Calculated properties

## Mn4CrSe8 (R-3m, #166), Ge-on-Mn substitution (site 1 of 2), 1 in 8
HISS results
total magnetization of the cell: 31 μB
largest on-site spin moment: 4.536 μB

## TiAuZnGa (P-1, #2)
vdW-DF-cx results
DOS near EF (about ±0.4 eV): 0.607 states/eV per atom

## Ag2CdSiS2Te2 (Fmm2, #42)
r²SCAN results
average electron effective mass: 0.15 m_0

## monoclinic Ga2S3 (Cc), Se substituting for Ga (site 2 of 2), 8.33% Se
HSE results
calculated width of the largest electronic gap close to EF: 1.419 eV
calculated ε(lowest unoccupied) − ε(highest occupied): 0.908 eV
total magnetization of the cell: 1 μB
largest on-site spin moment: 0.330 μB
experiment: undoped Ga2S3 (monoclinic, Cc): band gap = 3.05 eV (single crystal, 300 K, thermoreflectance)

## (11-20) Pd2Te3 surface (R-3, #148), 10.6 Å film
HSE results
workfunction: 5.12 eV

## Sc3Ru2NiSn3, (10-10) surface slab, about 13 Å thick (on the ordered crystal's own axes), with Lu for the outermost Sc
r²SCAN results
workfunction: 3.71 eV

## PdNi7 (R-3m, #166), Cu-on-Ni substitution (site 3 of 4), 3.57% Cu
r²SCAN results
DOS near EF (about ±0.4 eV): 1.158 states/eV per atom
spin polarization near EF: -74.62 %
total magnetization of the cell: 20.49 μB
largest on-site spin moment: 0.800 μB

## Nb3Cr (Fm-3m, #225), neutral Nb-on-Cr antisite defect, 32-atom cell, Nb-rich
LAK results
remark: doubtful: it includes the strain energy of another functional's geometry
formation energy: 0.95 eV

## Fe2Pt3Al (Cmmm, #65)
EAM (force field) results
remark: without LO-TO splitting
highest Γ-point phonon frequency: 288 cm^-1

## HfPt4S2Se8 (Cm), sheet, 2 layers
r2SCAN+D3(BJ) results
avg. NN distance rNN: 2.481 Å
thickness d from the bottommost to the topmost atom: 9.209 Å
mean spacing of neighbouring layers: 5.752 Å

## Ba2TiO4 (P2_1/c, #14), Ga-on-Ti substitution, 1 in 4
HSE results
a: 6.145 Å
b: 7.702 Å
lattice constant c: 11.91 Å
average bond length at the dopant site (4 nearest neighbors): 1.855 Å
ΔV_atom/V_atom: 0.188 %

## ScO2 (C2/m, #12), Se-on-O substitution (next to 4 Sc), 1 in 16
B3LYP results
calculated width of the largest electronic gap close to EF: 4.570 eV
calculated ε(lowest unoccupied) − ε(highest occupied): 4.570 eV